DFT-PBEsol predicts that hexagonal InPd2La3Mg3 [P-62m, no. 189] has a second-order elastic constant C33 of 98.13 GPa, a second-order elastic constant C44 of 34.11 GPa, a Poisson's ratio (Voigt–Reuss–Hill average) of 0.316, a longitudinal acoustic velocity (polycrystalline average) of 3.859 km/s, a polycrystalline shear wave velocity of 2.002 km/s and a Debye temperature from elastic constants of 230.3 K.

DFT-HSE06 predicts that a (100)-oriented tetragonal Ga4P3Sb surface [I-42m, no. 121] (t_film = 14.0 Å) has a calculated direct band gap of 0.674 eV.

N12 gives a neutral N vacancy (next to 1 Hf, 2 Nb and 3 Ti) in HfTi5Nb2N8 [I4/mmm] (32-atom cell, from the pure elements) (remark: doubtful: it includes the strain energy of another functional's geometry) a ΔEf of 2.15 eV.

r2SCAN+rVV10 predicts that the (110) surface of Y4IrAg3 [P4/mmm] (12.4 Å film) (remark: doubtful) has a density of states within about 0.2 eV of the Fermi energy of 0.685 states/eV per atom.

HSEsol gives a (010)-oriented monoclinic Ga2Si2O7 surface [P21/c, no. 14] (t_film = 9.4 Å) a VBM depth below vacuum of 8.94 eV.

r2SCAN+SOC predicts that a (11-20)-oriented trigonal Zn3MgSSe3 surface [P3m1, no. 156] (t_film = 6.0 Å) (remark: doubtful: it includes the strain energy of another functional's geometry) has a surface energy σ of 0.43 J/m2.

HISS predicts that a (100)-oriented orthorhombic TlRbCsSb surface [Imm2, no. 44] (t_film = 4.6 Å) has a calculated energy band gap of 1.19 eV.

GFN1-xTB (tight binding) predicts that monoclinic PbSnSi4Ge6 [C2, no. 5] has a Debye temperature from elastic constants of 292.3 K.

vdW-DF2 gives orthorhombic zinc selenide (ZnSe) [Cmc21, no. 36] an average volume per atom of 25.7 Å³ per atom. Measurements on ZnSe (F-43m) find a volume of 22.55 Å³/atom (diffraction).

DFT-PBEsol gives the (100) surface of TiPt8 [I4/mmm] (4.1 Å film) a density of states within about 0.2 eV of the Fermi energy of 1.922 states/eV per atom.

DFT-PBEsol gives a (100)-oriented tetragonal CrNb2TaN2 surface [P4/nmm, no. 129] (t_film = 6.1 Å) a surface energy σ of 2.94 J/m2.

DFT-HSE06 predicts that the neutral point defect Ga_Zn (site 1 of 3) in orthorhombic Ga3Zn4Sr2Ge [C222, no. 21] (30-atom cell, μi = μi(pure element)) (remark: doubtful: it includes the strain energy of another functional's geometry) has a ΔEf of -0.39 eV.

DFT (LDA) gives Ti5Ir3 [P63/mcm] a density of states within about 0.4 eV of the Fermi energy of 1.082 states/eV per atom.

r2SCAN+D3(BJ) predicts that a two-dimensional structure of Ga4Te2SeS has a VBM depth below vacuum of 5.73 eV.

DFT-HSE06 gives the neutral point defect V_C (next to 6 Hf) in trigonal HfNbCSn [P-3m1, no. 164] (simulation box of 32 atoms) a density of states within about 0.4 eV of the Fermi energy of 0.358 states/eV per atom.

DFT-HSE06 gives a (100)-oriented orthorhombic V5Ti surface [Cmmm, no. 65] (t_film = 10.8 Å) a density of states within about 0.2 eV of the Fermi energy of 1.064 states/eV per atom.